Computed values

## FePt3 (space group P4/mmm), at p = 6 GPa
PBEsol results
a-axis lattice constant: 3.837 Å
lattice constant c: 3.796 Å
theoretical density: 19.05 g cm⁻³
average nearest-neighbour interatomic distance: 2.699 Å
shortest Fe–neighbor distance in the first coordination shell: 2.699 Å
d_max from Fe to its first coordination shell: 2.713 Å
experiment: FePt3 (isoferroplatinum, Pm-3m) at ambient pressure: density 18.42 g/cm³ (calculated from X-ray cell)

## Heusler MnPd2Sb (space group Fm-3m)
PBE+D2 results
electronic DOS in a window of about ±0.2 eV centered on the Fermi energy: 0.413 states/eV per atom
Fermi-surface average of vF: 5.659 10⁵ m/s
spin polarisation near the Fermi level: -16.44 %
largest local magnetic moment (spin contribution): 4.047 Bohr magnetons
experiment: ordered moment 4.4 μB (for Mn, magnetic and neutron diffraction study)

## MgZn2O3 (space group P21/m)
PBE results
theoretical density: 5.633 g cm⁻³
average nearest-neighbour interatomic distance: 2.134 Å
a-axis lattice constant: 5.265 Å
unit-cell edge length b: 3.049 Å
lattice constant c: 7.458 Å
lattice angle β of the conventional cell: 90.01 deg

## cubic SrHfO3 (space group Pm-3m), +1.6% uniaxial strain along [110]
HSE06@PBE results
calculated lowest direct band-gap energy E_dir: 5.733 eV
experiment: SrHfO3 (Pnma): band gap 6.1 eV (film, spectroscopic ellipsometry)